{"compound": "CsRb2Au3SbAs", "space_group": "R3m", "method": "PET-OMat-S (machine-learned potential)", "formation energy [eV/atom]": -0.51}
{"compound": "potassium sodium niobium oxide KNaNb₂O₆", "space_group": "P4/mmm", "method": "hybrid DFT (HSE06)", "formation energy [eV/atom]": -2.63}
{"compound": "In₃AlGa₃P₂As₅", "space_group": "Cm", "method": "DFT-LDA", "remark": "doubtful: it includes the strain energy of another functional's geometry", "formation energy [eV/atom]": -0.29}
{"compound": "CdHg2S3", "space_group": "Cmc21", "method": "DFT-LDA", "remark": "doubtful: it includes the strain energy of another functional's geometry", "formation energy [eV/atom]": -0.36}
{"compound": "Ru₅PtAg₄Cu₄ intermetallic", "space_group": "P-1", "method": "DFT (PBEsol)", "formation energy [eV/atom]": 0.23}
{"compound": "Sc₆Te₄S", "space_group": "C2/m", "method": "DFT (r2SCAN)", "formation energy [eV/atom]": -1.27}
{"compound": "Ba₂As₅P", "space_group": "Cm", "method": "rVV10", "remark": "doubtful: it includes the strain energy of another functional's geometry", "formation energy [eV/atom]": -0.62}
{"compound": "Sn₂Ge₂Si₉C", "space_group": "Cm", "method": "DFT-LDA", "remark": "doubtful: it includes the strain energy of another functional's geometry", "formation energy [eV/atom]": 0.18}
{"compound": "pyrite-type RuS₂", "method": "hybrid DFT (HSE06)", "remark": "doubtful: it includes the strain energy of another functional's geometry", "formation energy [eV/atom]": -0.80, "experimental value": "formation enthalpy -206 kJ/mol"}
{"compound": "BaTiO3", "space_group": "C2/c", "method": "DFT (r2SCAN)", "formation energy [eV/atom]": -3.30, "experimental value": "BaTiO3 (P4mm): formation enthalpy -1659.8 kJ/mol (298 K)"}
{"compound": "beryllium cadmium telluride BeCd₃Te₄", "space_group": "P-43m", "method": "PET-MAD-S 1.6 (machine-learned potential)", "formation energy [eV/atom]": -0.54}
{"compound": "Ga6Te4SeS", "space_group": "Cm", "method": "rVV10", "formation energy [eV/atom]": -0.42}
{"compound": "V2CoNiSi2", "space_group": "R-3m", "method": "DFT (r2SCAN)", "formation energy [eV/atom]": -0.10}
{"compound": "zirconium cobalt germanide Zr₃CoGe₂", "space_group": "Pnma", "method": "hybrid DFT (HSE06)", "remark": "doubtful: it includes the strain energy of another functional's geometry", "formation energy [eV/atom]": -0.70}
{"compound": "Ir2Rh2Zn2AlIn", "space_group": "P-42m", "method": "r2SCAN+SOC", "remark": "doubtful: it includes the strain energy of another functional's geometry", "formation energy [eV/atom]": -0.51}
{"compound": "Ti₃Mo₂ intermetallic", "space_group": "R-3m", "method": "r2SCAN+SOC", "formation energy [eV/atom]": -0.11}
{"compound": "Ni5Al", "space_group": "P-62m", "method": "MACE-MPA-0 (machine-learned potential)", "formation energy [eV/atom]": -0.25}
{"compound": "BaSrZn₂Sn₂ intermetallic", "space_group": "P-3m1", "method": "DFT (r2SCAN)", "formation energy [eV/atom]": -0.63}
{"compound": "KAg3F6", "space_group": "Cmmm", "method": "DFT (PBEsol)", "formation energy [eV/atom]": -1.44}
{"compound": "barium calcium germanide BaCa₃Ge₂", "space_group": "Pmc2₁", "method": "hybrid DFT (HSE06)", "formation energy [eV/atom]": -0.63}
{"compound": "zirconium titanium telluride ZrTiTe₆", "space_group": "P-1", "method": "PET-OMat-S (machine-learned potential)", "remark": "doubtful: it includes the strain energy of another functional's geometry", "formation energy [eV/atom]": -0.60}
{"compound": "InBi₃SSeTe₄", "space_group": "Cm", "method": "PET-MAD-S 1.6 (machine-learned potential)", "remark": "doubtful: it includes the strain energy of another functional's geometry", "formation energy [eV/atom]": -0.34}
{"compound": "Zr₂TiPt₂Ni intermetallic", "space_group": "P2₁/m", "method": "BEEF-vdW", "remark": "doubtful: it includes the strain energy of another functional's geometry", "formation energy [eV/atom]": -0.76}
{"compound": "strontium copper phosphide SrCuP", "space_group": "P-6m2", "method": "r2SCAN+SOC", "remark": "doubtful: it includes the strain energy of another functional's geometry", "formation energy [eV/atom]": -0.94}
{"compound": "CuC4NH3I", "space_group": "P-1", "system": "sheet, 1 layer", "method": "DFT-LDA", "remark": "doubtful: it includes the strain energy of another functional's geometry", "formation energy [eV/atom]": -0.09}
{"compound": "H₂V₂O₅", "space_group": "C2/m", "method": "DFT (PBEsol)", "formation energy [eV/atom]": -1.96}
{"compound": "MgCdHg8S8Se2", "space_group": "C2", "method": "PBEsol+D3", "remark": "doubtful: it includes the strain energy of another functional's geometry", "formation energy [eV/atom]": -0.52}
{"compound": "Cu₂Sb₂Se₅", "space_group": "C2/m", "system": "2D slab, 1 ML", "method": "PET-OMat-S (machine-learned potential)", "remark": "doubtful: it includes the strain energy of another functional's geometry", "formation energy [eV/atom]": -0.12}
{"compound": "lanthanum scandium germanide La₂ScGe₂", "space_group": "P4/mbm", "method": "hybrid DFT (HSE06)", "remark": "doubtful: it includes the strain energy of another functional's geometry", "formation energy [eV/atom]": -0.91}
{"compound": "magnesium cadmium zinc sulfide MgCd₄Zn₃S₈", "space_group": "P3m1", "method": "PET-OMat-S (machine-learned potential)", "formation energy [eV/atom]": -0.78}
{"compound": "lanthanum silicide La₄Si₃", "space_group": "I-43d", "method": "DFT (r2SCAN)", "formation energy [eV/atom]": -0.77}
{"compound": "PbZrO3", "space_group": "P21/c", "method": "r2SCAN+rVV10", "formation energy [eV/atom]": -2.74}